First-principles data

[GGA-PBEsol] Ga3 O4 in No. 227: average volume per atom = 11.0 Å^3/atom
[MACE-MPA-0 (machine-learned potential)] bütschliite K2CaC2O6: average volume per atom = 14.6 Å^3/atom [experiment: volume = 13.76 Å³/atom (diffraction)]
[AM05] MnB2 (manganese diboride) in No. 191: average volume per atom = 7.4 Å^3/atom [experiment: volume = 7.93 Å³/atom (diffraction)]
[GGA-PBE] Hf3O in R-3c: average volume per atom = 17.3 Å^3/atom
[SevenNet-0 (machine-learned potential)] WZ indium phosphide: average volume per atom = 26.3 Å^3/atom [experiment: InP (F-43m): volume = 25.03 Å³/atom (diffraction)]
[GGA-PBEsol] ScN (scandium nitride) in No. 194, at 10 GPa: average volume per atom = 12.5 Å^3/atom [experiment: ScN (Fm-3m) at ambient pressure: volume = 11.46 Å³/atom (diffraction)]
[GGA-PBEsol] Ge2 Hf1 O8 Zr1 in No. 89, -2.4% biaxial strain in the (001) plane: average volume per atom = 9.8 Å^3/atom
[PET-OMat-S+D3(BJ) (machine-learned potential)] WMoS4 in R3m: average volume per atom = 17.5 Å^3/atom